- KZn₄(BO₃)₃ (P2/c): r²SCAN+D4 atomic volume 12.4 Å3/atom [experiment: volume = 12.70 Å³/atom (diffraction)]
- rutile MnF2 (P42/mnm): rVV10 atomic volume 13.3 Å3/atom [experiment: volume = 13.10 Å³/atom (diffraction)]
- double perovskite La₂MgTiO₆: vdW-DF-cx atomic volume 12.1 Å3/atom [experiment: volume = 12.10 Å³/atom (diffraction)]
- LiGaO₂ (Pna2₁): rev-vdW-DF2 atomic volume 10.9 Å3/atom [experiment: volume = 10.75 Å³/atom (diffraction)]
- YAg2 (I4/mmm): DFT-LDA atomic volume 19.8 Å3/atom
- tetragonal TlInSe₂: r²SCANh atomic volume 28.8 Å3/atom [experiment: volume = 27.77 Å³/atom (diffraction)]
- monoclinic WO₃ (P2₁/c): PBE0 atomic volume 13.9 Å3/atom [experiment: volume = 13.24 Å³/atom (diffraction)]
- ScOs2 (P63/mmc): HSE06+D3 atomic volume 15.9 Å3/atom
- AlCl₃ (C2/m): revPBE (remark: it relaxed far from the starting structure) atomic volume 32.2 Å3/atom [experiment: volume = 22.09 Å³/atom (diffraction)]
- EuPd₂Si₂ (I4/mmm): GGA-PBE atomic volume 18.0 Å3/atom
- Sn₂P₂Se₆ (P2₁/c): r2SCAN meta-GGA (remark: it relaxed far from the starting structure) atomic volume 27.0 Å3/atom [experiment: volume = 25.23 Å³/atom (diffraction)]
- Fe2MnGa (Fm-3m): HSEsol atomic volume 13.3 Å3/atom
- orthorhombic PdS2 (Pbca): PBE0 atomic volume 21.9 Å3/atom [experiment: volume = 18.99 Å³/atom (diffraction)]
- CsLiSO4 (Pnma): r²SCAN0 atomic volume 15.9 Å3/atom [experiment: volume = 16.19 Å³/atom (diffraction)]
- α-GeS: MS2 atomic volume 20.6 Å3/atom [experiment: volume = 20.48 Å³/atom (diffraction)]
- Rb₂ZrF₆ (P3̄m1): PBE+D3 atomic volume 17.8 Å3/atom [experiment: volume = 17.60 Å³/atom (diffraction)]